PbBe2Ge2 [P4/nmm, No. 129] (+1.5% uniaxial strain along [100]) was studied in DFT (LDA), where its V/N equals 16.3 Å3/atom.
Within HSE06@PBE, AlSb [F-43m, No. 216] is found to have a calculated lowest direct bandgap of 1.967 eV. As measured, it has a smallest direct gap of 2.22 eV (300 K, optical).
Ge7Si5 [R3] was studied in DFT-r2SCAN, where its effective mass of electrons equals 0.28 m0.
A sheet of BiAsSTe2 was studied in HSE06@PBE (remark: doubtful), where its ionization potential (IP) equals 5.44 eV.
Within DFT-PBEsol, Ba2CuWO6 [I4/mmm, No. 139] is found to have a ΔHf of -2.29 eV/atom.
NbWAl10 [R-3, No. 148] was studied in DFT-r2SCAN, where its electronic density of states near the Fermi level (within about 0.4 eV) equals 0.197 states/eV per atom.
SrAl2ZrO6 [I-42m, No. 121] (at 2.5 GPa) was studied in MACE-MPA-0 (machine-learned potential), where its V/N equals 10.3 Å3/atom.
TaPtSi2 [Pmn21, No. 31] was studied in DFT-PBEsol, where its density equals 12.34 g/cm3, its average nearest-neighbor distance equals 2.495 Å, its length of lattice vector a equals 4.365 Å, its length of lattice vector b equals 5.364 Å, its cell parameter along the c axis equals 4.968 Å and its average Ta-site bond length (16 nearest neighbors) equals 2.986 Å.
Pb2TeS [Ima2, No. 46] (on the lattice of In2TeS) was studied in DFT-PBE, where its average nearest-neighbor distance equals 2.942 Å and its average distance from the Pb site to its first coordination shell equals 3.596 Å.
Within PET-OMAD-S (machine-learned potential), CaMg14Ta [P-6m2] is found to have a frequency of the lowest Γ-point optical mode (negative values denote imaginary frequencies) of 69.27 cm^-1.
Si2CGe [P3m1] (at 2 GPa) was studied in GFN1-xTB (tight binding), where its V/N equals 16.3 Å3/atom.
Ge [Pm-3m, No. 221] (at 10 GPa) was studied in GFN1-xTB (tight binding), where its electronic density of states near the Fermi level (within about 0.2 eV) equals 0.452 states/eV per atom, its average vF equals 13.36 10⁵ m/s, its modulus of rigidity (Hill average) equals 28.95 GPa, its modulus of elasticity (Hill average) equals 81.36 GPa, its elastic stiffness constant C11 equals 212.9 GPa and its elastic stiffness constant C12 equals 108.0 GPa. In the lab, Ge (Fd-3m) at ambient pressure shows a Young's modulus of 130 GPa. In the lab, Ge (cubic, Fd-3m) at ambient pressure shows a shear modulus of 53.82 GPa (298 K).
Within DFT-PBEsol, a sheet of GaS (+1.5% uniaxial strain in its plane, at right angles to a shortest lattice vector, other dimensions held) (remark: doubtful) is found to have an average nearest-neighbor distance of 2.332 Å and a shortest Ga nearest-neighbour distance of 2.332 Å.
RbO [P-62m] (on the lattice of KO) was studied in DFT-PBEsol (remark: without LO-TO splitting), where its highest-frequency Γ mode without LO–TO splitting equals 938 cm^-1. In the lab, unstrained RbO (Immm) shows a highest zone-centre phonon of 782 cm⁻¹ (powder, Raman).
GaAlNAs [P3m1, No. 156] (-1% biaxial strain in the (0001) plane) was studied in DFT-PBE, where its electronic density of states near the Fermi level (within about 0.2 eV) equals 0.113 states/eV per atom, its strain-induced change in total energy equals 2.081 meV per atom and its ⟨σ∥⟩ (tension positive) equals -1.956 GPa.
TaRu11 [R32, No. 155] was studied in DFT-PBEsol, where its electronic density of states near the Fermi level (within about 0.4 eV) equals 0.938 states/eV per atom.
A sheet of ZnSeO4 was studied in HSE06@PBE, where its calculated band gap Eg equals 3.37 eV.
Cs2LiMnC6N6 [Fm-3m, No. 225] (-2% uniaxial strain along [110]) was studied in DFT-PBE, where its density equals 2.608 g/cm3, its average nearest-neighbor distance equals 1.610 Å, its shortest N nearest-neighbour distance equals 1.177 Å, its first-shell N bond distance (max.) equals 1.178 Å and its mean transverse strain ε_trans equals 1.017 %.
Al3AsSb2 [P3m1, No. 156] (-3% uniaxial strain along [11-20]) was studied in DFT-PBE, where its mean transverse strain ε_trans equals 0.689 %.
Within DFT-PBEsol, Fe2C [Pnnm] (spins alternating (001) planes) is found to have a V/N of 9.0 Å3/atom.
TiSi [Cmmm, No. 65] (at 2.5 GPa) was studied in DFT-r2SCAN, where its calculated band gap Eg equals 0.00 eV. As measured, TiSi (Pnma) at ambient pressure has a band gap of 0 eV (metallic, no gap).
Within PBE+D3(BJ), Hf3SSe4Te [P3m1, No. 156] is found to have a ΔHf of -1.30 eV/atom.
wurtzite InP was studied in GFN1-xTB (tight binding), where its V/N equals 26.7 Å3/atom. Experiment gives InP (F-43m) a volume of 25.41 Å³/atom (diffraction).
Within DFT-PBE, HfTaAlC [P-3m1, No. 164] (+2.4% uniaxial strain along [0001]) is found to have a length of lattice vector a of 3.168 Å, a cell parameter along the c axis of 14.48 Å, a density of 10.51 g/cm3, an average nearest-neighbor distance of 2.398 Å, a shortest Al nearest-neighbour distance of 2.922 Å and a first-shell Al bond distance (max.) of 3.168 Å.